Computed values

formula & symmetry & system & observed & method & theoretical electronic band gap [eV] \\
\hline
FeNbO4 & F222 & - & FeNbO4 (alloy, Pbcn): band gap 2.08 eV (photoelectrochemical spectral response) & PBEsol & 0.61 \\
AgHg2GaSeS3 & Cm, monoclinic & - & - & HSE06 & 1.03 \\
Co4Pt2Ni2AlSi3 & Fmm2, orthorhombic & - & - & r2SCAN & 0.00 \\
GaAl3N3P & Cm & +1.5% biaxial strain in the (010) plane & - & r2SCAN & 0.00 \\
Li2GeSe2Te & Imm2, orthorhombic & - & - & HSE06 & 1.84 \\
Ga2STe2 & Imm2, orthorhombic & 6 GPa & - & r2SCAN+D4 & 1.12 \\
Sn2BiNbO6 & R3, rhombohedral & - & - & HSE06 & 2.61 \\
Nd2BiO2 & I4/mmm, tetragonal & - & - & PBEsol+SOC & 0.00 \\
Tl2HgSiSe4 & I-42m, tetragonal & applied [110]–[001] shear of +2.4% & - & AM05 & 0.79 \\
KLi2VSe4 & I-42m & - & - & DD-r2SCANH & 2.21 \\
SiSSe & Ima2, orthorhombic & 8 GPa & - & LDA & 1.29 \\
TlHfS2Cl & P21/m, monoclinic & -1.5% uniaxial deformation along [010] & - & PBEsol & 1.12 \\
MgZn4S5 & R3m, rhombohedral & - & - & PBEsol+D4 & 2.23 \\
BaAuH3 & R3m & - & - & HSE12s & 1.84 \\
Ba2ZnWO6 (barium zinc tungstate) & I4/mmm, tetragonal & with the lattice vectors of Sr2ZnWO6 & - & HSE06 & 4.48 \\
MgBeSi2As4 & I-4 & - & - & BEEF-vdW & 1.25 \\
CdHg3ZnS5 & R3m, rhombohedral & - & - & HSE12s+SOC & 1.01 \\
Mo3Pb & Pm-3n, cubic & with the lattice vectors of Mo3Sn & - & SG4 & 0.00 \\
Cu2TiBr6 & R-3, rhombohedral & - & - & HSEsol & 1.56 \\
CsLaO2 & P63/mmc, hexagonal & - & - & DD-r2SCANH+SOC & 5.28 \\
NbZrC & P3m1, trigonal & - & - & MS2 & 0.00 \\
BaInP & P3m1, trigonal & with the lattice vectors of SrInP & - & HSE06 & 0.39 \\
cubic antiperovskite Ca3GeO & - & uniaxial strain ∥ [001]: +1.5%, transverse dimensions constant & Ca3GeO (Imma): optical gap 0.8 eV (from a Tauc plot for a direct gap, at room temperature, by diffuse reflectance, on a pressed powder) & r2SCAN & 0.18 \\
Pt2NiGa & P4/mmm, tetragonal & applied [001]–[100] shear of +6.75% & - & HSE06 & 0.00 \\